## GaCoRuTi in F-43m
SevenNet-0 (machine-learned potential) results
minimum optical phonon frequency ω_min at the Γ point (imaginary modes negative): 113.3 cm⁻¹

## SnSTe in C2/m, -1.6% biaxial strain in the (100) plane
r²SCAN+rVV10 results
N(E) within ~0.2 eV of E_F: 0.173 states/eV per atom
strain-induced change in total energy: 5.150 meV per atom
average in-plane stress (σ_xx + σ_yy)/2 (tensile > 0): -1.783 GPa

## In₂RbCsO₂ in Cm
GGA-PBEsol results
K_0: 24 GPa

## La2Rh in R-3m, -0.8% biaxial strain in the (0001) plane
GGA-PBEsol results
remark: doubtful: it relaxed to a cell whose proportions differ from the given one's by over 8%; without LO-TO splitting
highest phonon wavenumber at q = 0 (without LO–TO splitting): 133 cm⁻¹

## Heusler AlCu₂Ti
GGA-PBEsol results
unit-cell edge length a: 5.957 Å
density ρ: 6.344 g/cm^3
mean NN distance: 2.580 Å
experimental value: a = 6.024 Å

## MnIr2 in Cmmm, +1.2% uniaxial strain along [010]
BEEF-vdW results
V/N: 14 A^3/atom

## Zr4GaSi in I422
HSE results
remark: without LO-TO splitting
highest phonon wavenumber at q = 0 (without LO–TO splitting): 306 cm⁻¹

## MgHg2ZnSe4 in R3m
r²SCAN+D3(BJ)-ATM results
conduction-band effective mass: 0.06 mₑ

## Bi₃PtCa₂ in R32
PET-OMat-S (machine-learned potential) results
remark: doubtful: the cell and its end members may not have kept one structure
alloy formation enthalpy from the P63/mmc parent compounds CaBi and PtBi: 68.64 meV per atom

## InTlFr₂I₃Br in Pm
GGA-PBEsol results
V/N: 47 A^3/atom

## ZnHg₂Mg₃Te₆ in P3m1
GGA-PBEsol results
elastic tensor component C33: 65.92 GPa
elastic tensor component C44: 11.32 GPa
Poisson's ratio from the Hill-averaged bulk and shear moduli: 0.348
longitudinal sound speed in the polycrystalline material: 3.237 km/s
polycrystalline transverse sound velocity: 1.563 km/s
Debye temperature derived from elastic moduli: 163.3 K

## WP₄ in C2/m
HSE results
remark: doubtful: it includes the strain energy of another functional's geometry
heat of formation: -0.2 eV/atom

## Mg2TaN3 in Cmc21
r²SCAN results
density ρ: 5.708 g/cm^3
mean NN distance: 1.976 Å
unit-cell edge length a: 10.12 Å
b: 5.939 Å
length of lattice vector c: 5.259 Å
mean distance between the tantalum site and the 4 closest atoms: 1.951 Å

## Cd₆S₃Se₂Te in R3m
r²SCAN results
heat of formation: -0.7 eV/atom

## Zr₂ScSi in I-4m2, on the lattice of ScZr2Al
HSE results
remark: without LO-TO splitting
highest phonon wavenumber at q = 0 (without LO–TO splitting): 250 cm⁻¹

## Sn₂CdI₆ in C2/m, -1% uniaxial strain along [100]
r²SCAN+rVV10 results
V/N: 39 A^3/atom